- ordered Cd₀.₇₅Zn₀.₂₅S (112̄0) [R3m, rhombohedral], 10.1 Å thick film: BEEF-vdW theoretical band gap 1.77 eV
- K₂NaNbSe₄ (100) [I4̄2m, tetragonal], 12.0 Å thick film: DFT-r2SCAN theoretical band gap 1.93 eV
- Al₃VO₆ [Cm, monoclinic]: DFT-HSE06 theoretical band gap 2.69 eV
- CrAlB [P2/m, monoclinic]: TM theoretical band gap 0.00 eV
- RhAsS (001) [P2₁3, cubic], 14.4 Å thick film: DFT-HSE06 theoretical band gap 0.90 eV [expt.: bulk RhAsS (phase not stated): band gap 1.2 eV]
- TiNb₂C₂ (110) [C2/c, monoclinic], 17.8 Å thick film: DFT-r2SCAN theoretical band gap 0.00 eV
- ordered Co₃Al₂.₅Ga₁.₅ [Pm, monoclinic]: r²SCAN+rVV10 theoretical band gap 0.00 eV
- Sr₂In₂O₅, (100) slab, film thickness ~14 Å, plane indexed on the ordered lattice, Ba replacing the outermost Sr atoms: DFT-HSE06 theoretical band gap 2.66 eV
- HgSnSe (112̄0) [P3m1, trigonal], 10.3 Å thick film: DFT-HSE06 theoretical band gap 1.37 eV
- NiCu, (001) film, about 12 Å thick, with Mn for the outermost Cu: DFT-HSE06 theoretical band gap 0.00 eV
- Co2NiAl3 [P3m1], (11-20) surface, 5.4 Å film: DFT-r2SCAN theoretical band gap 0.00 eV
- Mo₂AsS₂ (010) [P2₁/m, monoclinic], 4.7 Å thick film: DFT-HSE06 theoretical band gap 0.00 eV
- Li₄NpO₅ [I4/m, tetragonal]: DFT-HSE06 theoretical band gap 3.93 eV
- VRu₂Zn (110) [Fm3̄m, cubic], 4.2 Å thick film: DFT-HSE06 theoretical band gap 0.00 eV
- CdIn₄P₄Se [R3m, rhombohedral]: HSE12 theoretical band gap 1.50 eV
- IrPtPd₄Ge₈ [P1̄, triclinic]: DFT (LDA) theoretical band gap 0.00 eV
- NbCoTe₂ [P3m1, trigonal], nanosheet, 2L: HSE03 (remark: doubtful: the run may have ended in a false, metastable or unconverged electronic or spin state) theoretical band gap 0.20 eV
- Mg₃SnSe₄ (100) [I4̄2m, tetragonal], 15.4 Å thick film: DFT-PBEsol theoretical band gap 0.00 eV
- RaCrS2, (001) film, about 9 Å thick (on the ordered crystal's own axes), with Te for the outermost S: DFT-HSE06 (remark: doubtful) theoretical band gap 0.97 eV
- 6R-CaSi₂ (112̄0) [R3̄m, rhombohedral], 5.8 Å thick film: DFT-r2SCAN theoretical band gap 0.00 eV [expt.: bulk CaSi2 (6-layer polytype, R-3m): band gap 0 eV (metallic, no gap)]
- Pd5Ag [P4/mmm]: DFT-HSE06 theoretical band gap 0.00 eV
- H2V2O5 [C2/m], (100) surface, 17.9 Å film: DFT-HSE06 (remark: doubtful: the result may owe much to the strain of another method's geometry) theoretical band gap 0.00 eV [expt.: H2V2O5 (C2/m): optical gap 1.2 eV (nanostructure, absorption onset from reflectance)]
- BaMg₂AuZn (100) [I4mm, tetragonal], 4.5 Å thick film: DFT-HSE06 theoretical band gap 0.00 eV
- InAu [Pm3̄m, cubic]: OFR2 theoretical band gap 0.00 eV [expt.: InAu (phase not stated): band gap 0 eV (a metal, no gap)]
- Co₂PtNiCu₄ (112̄0) [P3m1, trigonal], 6.4 Å thick film: DFT-HSE06 theoretical band gap 0.00 eV
- InAl₂As₃ (100) [Pmn2₁, orthorhombic], 12.3 Å thick film: DFT-HSE06 theoretical band gap 1.74 eV
- TaMoSi (101̄0) [P6̄2m, hexagonal], 11.9 Å thick film: DFT-HSE06 theoretical band gap 0.00 eV
- Fe₄CoNi₂ [Fmm2, orthorhombic]: BEEF-vdW theoretical band gap 0.00 eV
- Na₂Cu₂ZrS₄ (001) [C2/m, monoclinic], 19.5 Å thick film: mBEEF theoretical band gap 0.37 eV
- Pd₂Te₂SeS (100) [P2₁, monoclinic], 6.1 Å thick film: DFT-HSE06 theoretical band gap 0.93 eV
- ZnWN2 [P63/mmc]: DFT-HSE06 theoretical band gap 0.96 eV
- Cr3CAs [Cmcm], (110) surface, 8.4 Å film: DFT-HSE06 (remark: not the ground state) theoretical band gap 0.00 eV